1. LaPt$_2$Si$_2$ [P4/nmm]: the RPA on formation and cohesion (on r2SCAN's orbitals) RPA formation energy -1.09 eV per atom
2. βII-lithium manganese silicate: the RPA on formation and cohesion (on r2SCAN's orbitals) (remark: from α-Mn and O2 molecules) RPA formation energy -2.611 eV per atom
3. zinc-blende magnesium telluride: the RPA on formation and cohesion (on r2SCAN's orbitals) RPA formation energy -1.10 eV per atom, cohesive energy E$_{coh}$ from ACFDT-RPA 2.90 eV per atom [measured: MgTe (phase not stated): cohesive energy 2.86 eV per atom (heats of formation); MgTe (wurtzite, P63mc): formation enthalpy -209.3 kJ/mol (298 K)]
4. CsNa$_2$Sb [Pmmn]: the RPA on formation and cohesion (on r2SCAN's orbitals) RPA formation energy -0.558 eV per atom
5. anatase TiO2 [I41/amd]: the RPA on formation and cohesion (on r2SCAN's orbitals) (remark: from hcp Ti) RPA formation energy -3.19 eV per atom [measured: formation enthalpy -939.7 kJ/mol, or -3.246 eV/atom (anatase, 298 K)]
6. NPtTi$_3$ [R-3c]: the RPA on formation and cohesion (on r2SCAN's orbitals) (remark: from hcp Ti) RPA formation energy -1.239 eV per atom
7. AlCu$_2$InSe$_4$ [I-4]: the RPA on formation and cohesion (on r2SCAN's orbitals) (remark: from fcc In) RPA formation energy -0.713 eV per atom
8. NO$_2$Ti$_6$ [P-31m]: the RPA on formation and cohesion (on r2SCAN's orbitals) (remark: from hcp Ti) RPA formation energy -1.69 eV per atom
9. Co$_2$ZnZr$_3$ [P4/mmm]: the RPA on formation and cohesion (on r2SCAN's orbitals) (remark: from hcp Zr and ferromagnetic hcp Co) RPA formation energy -0.22 eV per atom
10. As$_4$Pd$_4$Y$_3$ [Immm]: the RPA on formation and cohesion (on r2SCAN's orbitals) (remark: from grey As) RPA formation energy -1.131 eV per atom
11. As$_6$Rh$_7$Y$_4$ [Im-3m]: the RPA on formation and cohesion (on r2SCAN's orbitals) (remark: from grey As) RPA formation energy -1.08 eV per atom
12. Ge$_2$Te$_3$ [P-31m]: the RPA on formation and cohesion (on r2SCAN's orbitals) RPA formation energy -0.02 eV per atom, cohesive energy E$_{coh}$ from ACFDT-RPA 2.90 eV per atom
13. rutile SnO2 [P42/mnm]: the RPA on formation and cohesion (on r2SCAN's orbitals) (remark: from white Sn) RPA formation energy -1.96 eV per atom [measured: formation enthalpy -138.8 kcal/mol (rutile)]
14. BiSb3S6 [P21/m]: the RPA on formation and cohesion (on r2SCAN's orbitals) RPA formation energy -0.335 eV per atom, cohesive energy E$_{coh}$ from ACFDT-RPA 3.05 eV per atom
15. vanadium aluminum carbide MAX phase: the RPA on formation and cohesion (on r2SCAN's orbitals) RPA formation energy -0.54 eV per atom [measured: formation enthalpy -188 kJ/mol (give or take 0.037, at 298 K, from a reaction's equilibrium temperature)]
16. AuLa [Pm-3m]: the RPA on formation and cohesion (on r2SCAN's orbitals) RPA formation energy -0.693 eV per atom
17. HISSr [P2$_1$/m]: the RPA on formation and cohesion (on r2SCAN's orbitals) RPA formation energy -1.41 eV per atom, cohesive energy E$_{coh}$ from ACFDT-RPA 3.35 eV per atom
18. V5Se2S6 [C2/m]: the RPA on formation and cohesion (on r2SCAN's orbitals) RPA formation energy -1.01 eV per atom
19. TiV$_7$ [R-3m]: the RPA on formation and cohesion (on r2SCAN's orbitals) (remark: from hcp Ti) RPA formation energy 0.05 eV per atom
20. Ga$_4$PdRu$_3$ [P4/mmm]: the RPA on formation and cohesion (on r2SCAN's orbitals) RPA formation energy -0.43 eV per atom, cohesive energy E$_{coh}$ from ACFDT-RPA 4.71 eV per atom
21. BiNaO$_2$ [C2/c]: the RPA on formation and cohesion (on r2SCAN's orbitals) RPA formation energy -1.52 eV per atom, cohesive energy E$_{coh}$ from ACFDT-RPA 3.63 eV per atom
22. Ca$_2$In$_8$Ir [P4/mmm]: the RPA on formation and cohesion (on r2SCAN's orbitals) (remark: from fcc In) RPA formation energy -0.319 eV per atom
23. Sr2MnO4 [I4/mmm]: the RPA on formation and cohesion (on r2SCAN's orbitals) (remark: from α-Mn) RPA formation energy -2.725 eV per atom
24. Ti2Nb3B6 [Cmmm]: the RPA on formation and cohesion (on r2SCAN's orbitals) (remark: from hcp Ti) RPA formation energy -0.89 eV per atom